Calculated properties

orthorhombic K2Ta2P3Cl3 (Amm2) / DFT (PBE) / density of states within about 0.2 eV of the Fermi level 0.330 states/eV per atom
omega-Ti / DFT (PBE) / density of states within about 0.2 eV of the Fermi level 0.950 states/eV per atom / mean Fermi velocity 2.336 10⁵ m/s / shear modulus (Hill average) 64.06 GPa / Young's modulus (Hill average) 162.8 GPa / Poisson's ratio (Hill average) 0.271 / longitudinal speed of sound in a polycrystal 6.640 km/s [experimental value: shear modulus 60 GPa (polycrystal, resonant ultrasound), Young's modulus 152 GPa (polycrystal, resonant ultrasound); Ti (P63/mmc): Poisson's ratio 0.321 (isotropic); Ti (phase not stated): longitudinal speed of sound 6070 m/s (polycrystal, 293 K, isotropic, unbounded solid)]
monoclinic PdAu3Sn2 (C2/m), ε_biax = +1.5% in the (001) plane, all other strains zero / DFT (PBE) / mean distance to the nearest neighbour 2.804 Å / shortest distance from Pd to its first shell of neighbours 2.800 Å / longest distance from Pd to its first shell of neighbours 3.521 Å
orthorhombic BaH2 / DFT (PBEsol) / lattice constant a 6.632 Å / lattice constant b 4.110 Å / lattice constant c 7.703 Å / density 4.408 g/cm³ / mean distance to the nearest neighbour 2.625 Å [experimental value: a = 6.792, b = 4.168, c = 7.858 Å (diffraction, on the paper's own axes), density 4.21 g/cm³ (298 K)]
NiH (Fm-3m) / revPBE (remark: without LO-TO splitting) / highest zone-center phonon 491 cm-1
rhombohedral Ga4P2AsSb (R3m) / DFT (r2SCAN) / volume 22.9 Å³/atom
tetragonal Na2CdSnSe4 (I-42m) / DFT (PBEsol) / density 5.012 g/cm³ / mean distance to the nearest neighbour 2.730 Å / lattice constant a 7.616 Å / lattice constant c 6.774 Å / mean distance from the Se site to its 2 nearest neighbours 2.617 Å
Hf3Ge3N8 (R3) / DFT (PBE) (remark: doubtful) / mean electronic relative permittivity 6.766 / long-wavelength refractive index (mean over directions) 2.601